Computed values

Compound; Space group; System; Functional; Remark; Cell volume per atom [Å3/atom]; expt.
rhombohedral Bi2Te3; R-3m; at 4.5 GPa; PET-OMAD-S+D3(BJ) (machine-learned potential); -; 29; Bi2Te3 (R-3m) at ambient pressure: volume = 33.87 Å³/atom (diffraction)
BaSrMgP2; Cm; -; r2SCAN+D4; -; 29; -
cubic Nb3Sn; -; -; HSE06 hybrid DFT; -; 18; volume = 18.64 Å³/atom (diffraction)
Ag2HOCl; P4mm; -; HSE06+D3(BJ); -; 15; -
Zr2SSe2Te; Cm; -; rVV10; -; 27; -
AgBSe2; C2/c; -; DFT (PBEsol); -; 21; -
MgSO4; Pmn2_1; -; PET-OMAD-S (machine-learned potential); -; 11; MgSO4 (Pnma): volume = 11.39 Å³/atom (300 K, diffraction)
In8NP7; P-4m2; -; r2SCAN+D4; -; 24; -
Y2Pd2O5; P4_2/m; -; SevenNet-0 (machine-learned potential); -; 13; -
ZrPtPd2; Cmcm; -; SOGGA; -; 16; -
Mg3CdTe2S2; Cmm2; -; vdW-DF3-opt2; -; 28; -
YScIrNi; F-43m; -; r2SCAN meta-GGA; -; 18; -
PtTeSe; P3m1; -; PET-OMAD-S (machine-learned potential); doubtful: it relaxed to a cell whose proportions differ from the given one's by over 8%; 22; -
Ba3Hf2ZrO9; P-3m1; -; HSE06 hybrid DFT; -; 15; -
Nb4Ni4SiGe3; I4mm; -0.75% uniaxial strain along [110]; HSE06 hybrid DFT; -; 14; -
AgCu5; P4/mmm; +0.75% uniaxial strain along [110]; DFT-LDA; -; 12; -
chalcopyrite CuAlS2; I-42d; -3% biaxial strain in the (110) plane; PET-OMAD-S (machine-learned potential); -; 17; unstrained CuAlS2 (I-42d): volume = 18.57 Å³/atom (diffraction)
NbCu5; F-43m; at 6 GPa; optB86b-vdW; -; 12; -
ilmenite-type ZnTiO3; -; -; rigid-ion Morse (force field); -; 10; -
MgCd3STe3; P3m1; -; r2SCAN meta-GGA; -; 32; -
AgAlSnTe4; I-4; -; DFT-LDA; -; 31; -
TaRe3S4Se4; P3m1; -; rVV10; -; 20; -
Hf2Mo; Cmcm; +2% uniaxial strain along [010]; HSE12; -; 20; -
FeCo2AlC; P4/mmm; +2% biaxial strain in the (100) plane; HSE06 hybrid DFT; -; 11; -